compound; symmetry; system; functional; remark; result; measured
SnSi3; P-6m2, No. 187; [0001] axis strained uniaxially by +1%; M06-SX; -; near-Fermi-level density of states (DOS, window half-width ≈ 0.2 eV) 0.066 states/eV per atom; -
Hf4TiS6Se4; P3m1, No. 156; -; BEEF-vdW; doubtful: the gap is so narrow that the bands may be inverted; conduction-band effective mass 1.18 m₀; -
B2 ZnMn; -; -; PBEsol; without LO-TO splitting; highest optical phonon frequency at Γ 252 1/cm; -
CoPt3; I4/mmm, No. 139; -; HSE06; without LO-TO splitting; highest optical phonon frequency at Γ 200 1/cm; -
CaMo2O4; I41/amd, No. 141; [100] axis strained uniaxially by +1.2%; AM05; -; net spin moment 0.0 μ_B/atom; -
La4Ag3Zn; P4/mmm, No. 123; -; PET-OMAD-S (machine-learned potential); -; lowest zone-centre optic mode frequency (negative when imaginary) 35.49 1/cm; -
Mg3ZnO4; C2/m, No. 12; -; PBEsol; -; cell volume per atom 9 Å^3/atom; -
aluminum tetraoxycarbide; Cmc21, No. 36; [010] axis strained uniaxially by +2%; r2SCAN; -; "a-axis length 5.712 Å; b-axis lattice constant 8.709 Å; lattice constant c 9.042 Å; theoretical density 2.716 g/cm3; average distance from each atom to its closest neighbor 1.803 Å; minimum first-shell coordination distance d_min of C 1.897 Å"; Al4CO4 (Cmc21): a = 5.76, b = 8.537, c = 9.121 Å (diffraction, on the paper's own axes)
Li4TeS3; P1, No. 1; -; r2SCAN; -; "average ε_∞ 5.559; orientationally averaged refractive index in the long-wavelength limit 2.358"; -
Au3SnSb2; I4/mmm; -; PET-OMat-S (machine-learned potential); -; formation enthalpy -0.1 eV/atom; -
4H-silver; -; (0001) plane strained biaxially by -1%; PBEsol; -; cell volume per atom 16 Å^3/atom; unstrained Ag (P63/mmc): volume = 18.04 Å³/atom (diffraction)
Mg2LaTaSe6; R-3, No. 148; -; r2SCAN; doubtful; conduction-band effective mass 0.48 m₀; -